DFT (PBEsol) run on InO (space group I4/mmm), +2% biaxial strain in the (001) plane finished: strain energy = 7.421 meV/atom, ⟨σ_∥⟩ (tension positive) = 3.293 GPa
r2SCAN meta-GGA run on rhombohedral GeSi6C (space group R3m), +2.4% uniaxial strain along [1-100], other dimensions held finished: minimum optical phonon frequency ω_min at the Γ point (imaginary modes negative) = 91.79 cm-1
MACE-MPA-0 (machine-learned potential) run on VInSbF6 (space group P3) (remark: without LO-TO splitting) finished: highest optical phonon frequency at Γ = 416 cm-1
GAM run on orthorhombic WMoRhAg intermetallic (space group Pmmm) finished: E_f = 0.50 eV atom⁻¹
DFT (PBEsol) run on tetragonal lanthanum gold germanide LaAu2Ge2 (space group I4/mmm) (remark: without LO-TO splitting) finished: highest optical phonon frequency at Γ = 251 cm-1
LC-ωPBE run on monoclinic CdCaF2Cl2 (space group P2/m) finished: calculated band-gap energy = 10.77 eV
MACE-MPA-0 (machine-learned potential) run on In2O3 (space group P63/mmc) finished: E_f = -1.67 eV atom⁻¹; vs experimental value: In2O3 (Ia-3): formation enthalpy = -925.8 kJ/mol (298 K, Kubaschewski thermochemical tables)
WC run on tetragonal CaAuZn2Sn intermetallic (space group I4mm) finished: DOS within ~0.2 eV of E_F = 0.421 states/eV per atom
DFT (PBEsol) run on Cs2NaInH6 (space group Fm-3m), at 3 GPa finished: minimum optical phonon frequency ω_min at the Γ point (imaginary modes negative) = 87.18 cm-1, average high-frequency dielectric constant = 4.354, isotropically averaged refractive index n(λ → ∞) = 2.087, double refraction (n_e − n_o) = 0.000
PET-OMat-S (machine-learned potential) run on monoclinic lithium yttrium lutetium arsenide Li6YLuAs4 (space group C2/m) finished: minimum optical phonon frequency ω_min at the Γ point (imaginary modes negative) = 81.65 cm-1
Hartree-Fock run on trigonal yttrium indium gallium nitride Y2In3Ga3N8 (space group P3m1) (remark: without LO-TO splitting) finished: highest optical phonon frequency at Γ = 793 cm-1
PET-OMAD-S (machine-learned potential) run on chalcopyrite InCuS2 (space group I-42d) finished: V/N = 20.8 Å³ per atom; vs experimental value: volume = 21.22 Å³/atom (diffraction)